{"compound": "hexagonal Laves phase Be2V", "method": "LDA", "density of electronic states g(E) within roughly 0.4 eV on either side of the Fermi level [states/eV per atom]": 0.787}
{"compound": "W2CrMo3", "space_group": "Amm2", "method": "rev-vdW-DF2", "density of electronic states g(E) within roughly 0.4 eV on either side of the Fermi level [states/eV per atom]": 0.672}
{"compound": "WGe2", "space_group": "P6222", "method": "PBEsol", "density of electronic states g(E) within roughly 0.4 eV on either side of the Fermi level [states/eV per atom]": 0.315, "maximum zone-centre phonon frequency ω_max of the modelled cell [cm^-1]": 252.1}
{"compound": "Ba2ZnCdSn2", "space_group": "C2/m", "method": "r2SCAN", "density of electronic states g(E) within roughly 0.4 eV on either side of the Fermi level [states/eV per atom]": 0.275, "maximum zone-centre phonon frequency ω_max of the modelled cell [cm^-1]": 170.5}
{"compound": "AlB2-type chromium diboride", "method": "HSE06", "density of electronic states g(E) within roughly 0.4 eV on either side of the Fermi level [states/eV per atom]": 0.180, "degree of spin polarisation around EF [%]": 15.36, "maximum site-projected spin moment [μB]": 2.434, "measured": "ordered moment = 0.5 μB (hexagonal C32 (AlB2-type), single crystal, for Cr, neutron scattering)"}
{"compound": "YRhSi", "space_group": "P4/nmm", "method": "r²SCAN+SOC", "density of electronic states g(E) within roughly 0.4 eV on either side of the Fermi level [states/eV per atom]": 0.614}
{"compound": "In6P3NSb2", "space_group": "P3m1", "method": "HSE06", "density of electronic states g(E) within roughly 0.4 eV on either side of the Fermi level [states/eV per atom]": 0.073}
{"compound": "YNb3Al8", "space_group": "R3m", "method": "r2SCAN", "density of electronic states g(E) within roughly 0.4 eV on either side of the Fermi level [states/eV per atom]": 0.435}
{"compound": "IrGa", "space_group": "Pnma", "method": "HSE06", "density of electronic states g(E) within roughly 0.4 eV on either side of the Fermi level [states/eV per atom]": 0.454}
{"compound": "La3SnN", "space_group": "Pm-3m", "method": "WC", "density of electronic states g(E) within roughly 0.4 eV on either side of the Fermi level [states/eV per atom]": 0.652}
{"compound": "Fe2Zn2OSe3", "space_group": "C222", "method": "optB86b-vdW", "density of electronic states g(E) within roughly 0.4 eV on either side of the Fermi level [states/eV per atom]": 0.712, "maximum site-projected spin moment [μB]": 2.645}
{"compound": "Hf4IrAu", "space_group": "P4/mmm", "method": "HSE06", "density of electronic states g(E) within roughly 0.4 eV on either side of the Fermi level [states/eV per atom]": 0.394}
{"compound": "MnGaSn", "space_group": "I4mm", "system": "+0.5% biaxial strain in the (001) plane", "method": "LAK", "density of electronic states g(E) within roughly 0.4 eV on either side of the Fermi level [states/eV per atom]": 0.475, "maximum site-projected spin moment [μB]": 3.868}
{"compound": "PbSiGe6", "space_group": "I-4", "method": "rMS-RPBEl", "density of electronic states g(E) within roughly 0.4 eV on either side of the Fermi level [states/eV per atom]": 0.044}
{"compound": "Ag3Au5", "space_group": "Amm2", "method": "HSE06", "density of electronic states g(E) within roughly 0.4 eV on either side of the Fermi level [states/eV per atom]": 0.255, "maximum zone-centre phonon frequency ω_max of the modelled cell [cm^-1]": 156.0, "ΔH_mix from the P63/mmc end members Au and Ag [meV/atom]": -54.75}
{"compound": "Zr2PtSi2", "space_group": "Immm", "method": "r²SCAN+SOC", "density of electronic states g(E) within roughly 0.4 eV on either side of the Fermi level [states/eV per atom]": 0.510}